Calculated properties

* TaAl₂ [P6₄22, hexagonal], fixed TaRu₂ cell: rev-vdW-DF2 electronic density of states near the Fermi level (within about 0.2 eV) 0.672 states/eV per atom
* C16H15 [P-1], at 1.5 GPa: r2SCAN+D3(BJ) lattice constant a 8.191 angstrom, b 7.636 angstrom, unit cell dimension c 8.643 angstrom, crystal density 1.418 g/cm³, mean nearest-neighbour (NN) spacing 1.157 angstrom, shortest C–neighbor distance in the first coordination shell 1.081 angstrom [lab value: C16H15 (P-1): a = 8.157, b = 8.816, c = 9.173 Å (single crystal, 100 K, single-crystal X-ray diffraction, on the paper's own axes)]
* NaBaCdSb [P4̄3m, cubic]: r2SCAN crystal density 4.898 g/cm³, mean nearest-neighbour (NN) spacing 3.420 angstrom, lattice constant a 8.118 angstrom
* Nb₂Mo₂CN₂ [Imm2, orthorhombic]: HISS calculated band-gap energy 0.00 eV
* chalcopyrite cadmium tin arsenide, (110) plane strained biaxially by -0.75%: r2SCAN E_strained − E_unstrained 1.137 meV/atom, average in-plane normal stress (+ tensile, − compressive) -0.778 GPa
* rutile molybdenum dioxide [P4₂/mnm, tetragonal], (110) plane strained biaxially by -1.5%: r2SCAN net spin moment 0.67 Bohr magnetons per atom
* MnPd₅Bi [P4/mmm, tetragonal], spiral magnetic structure, 120° turn angle: PBEsol highest spin moment of any atom 3.888 μ_B
* K₂GeI₆ [I4/m, tetragonal]: MS-B86bl formation energy -0.75 eV/atom
* R-niobium(V) oxide [C2/m, monoclinic], (010) plane strained biaxially by +2%: r2SCAN conduction-band effective mass 0.74 m_0 [lab value: Nb2O5 (α): electron mass = 4 m_e (oxygen-deficient, n-type, Seebeck effect)]
* Li₃AgSc₄Se₈ [P3̄m1, trigonal]: PBEsol Θ_D (elastic) 314.2 K
* C₄H₄As₈ [P2₁/c, monoclinic]: r2SCAN+D3(BJ) hole effective mass (harmonic mean over directions) 0.892 m_0
* CrIr₃ [Pm3̄m, cubic], [110], [001] shear strain component = +0.75%: PBEsol calculated band-gap energy 0.00 eV
* Ti₆NiPt [Pm3̄, cubic]: PET-OMat-S (machine-learned potential) G_H 51.89 GPa, VRH Young's modulus 138.6 GPa, c11 215.5 GPa, c12 102.3 GPa, c44 48.97 GPa, VRH Poisson's ratio 0.335
* MgBeZn₂Se₄ [I4̄2m, tetragonal]: r2SCAN conduction-band effective mass 0.18 m_0
* YRu₄Pb₆ [I4̄2m, tetragonal]: PET-OMat-S (machine-learned potential) wavenumber of the lowest-lying optical phonon at the Brillouin zone centre (negative if imaginary) 29.27 cm⁻¹
* kesterite copper zinc germanium sulfide: PBEsol bulk modulus K 86 GPa